Simulation summary

crystal & space group & system & measured & functional & remark & result \\
\hline
L10 IrNb & - & -0.5% uniaxial strain along [100] & - & LDA & - & DOS within ~0.2 eV of E$_{F}$ 0.794 states/eV per atom; ⟨v$_{F}$⟩ 6.362 10⁵ m/s; total energy per atom referenced to zero strain 0.449 meV per atom; uniaxial stress σ (positive in tension) -1.835 GPa \\
dehydroxylated pyrophyllite (Al2Si4O11) & P-1 & +0.75% biaxial strain in the (001) plane & unstrained Al2Si4O11 (P-1): volume = 13.02 Å³/atom (diffraction) & r²SCAN+D3(BJ) & - & mean atomic volume 13 Å^3/atom \\
orthorhombic BeTe$_{3}$Zn$_{2}$ & Cmc2$_{1}$, No. 36 & - & - & HSE06 & - & calculated electronic band gap 2.7 eV \\
tetragonal Ga$_{6}$Sr & P4/mmm, No. 123 & - & - & PBEsol & - & mean atomic volume 20 Å^3/atom \\
rhombohedral CMoNNb & R3m, No. 160 & at 2.5 GPa & - & TPSS & - & mean atomic volume 11 Å^3/atom \\
PtGeSi & Imm2 & - & - & HSE06 & - & calculated electronic band gap 0.0 eV \\
monoclinic FInMoO$_{4}$ & C2/m, No. 12 & at 3 GPa & - & r²SCAN & - & a-axis lattice constant 8.761 angstrom; b-axis lattice constant 7.051 angstrom; length of lattice vector c 7.204 angstrom; density 4.688 g/cm3; average nearest-neighbor distance ⟨d$_{NN}$⟩ 1.854 angstrom; distance from molybdenum to the closest atom in its first coordination shell 1.755 angstrom \\
SrS2 & I4/mcm & - & - & PBEsol & - & lowest zone-centre optic mode frequency (negative when imaginary) 51.10 1/cm; isotropic average of the lattice thermal conductivity tensor at room temperature 4.351 W/m·K; lattice thermal conductivity perpendicular to the c axis at room temperature 4.418 W/m·K; c-axis phonon thermal conductivity κ$_{ph}$ at room temperature 4.218 W/m·K; average κ$_{L}$ at room temperature (isotopically pure) 4.375 W/m·K \\
α-tin monosulfide & Pnma, No. 62 & +1% uniaxial strain along [001] & unstrained SnS (Pnma): volume = 24.54 Å³/atom (diffraction) & PBEsol & doubtful: it relaxed to a cell whose proportions differ from the given one's by over 8% & mean atomic volume 24 Å^3/atom \\
trigonal CHf$_{2}$N$_{3}$Ti$_{2}$ & P$\bar{3}$m1, No. 164 & - & - & HSE03 & - & DOS within ~0.2 eV of E$_{F}$ 0.244 states/eV per atom \\
pyrite-type platinum pernitride & - & +0.75% uniaxial strain along [001] & - & HSE06 & - & calculated electronic band gap 2.4 eV \\
ZnCd3Te4 & P3m1 & - & - & PBEsol & - & lowest zone-centre optic mode frequency (negative when imaginary) 24.14 1/cm \\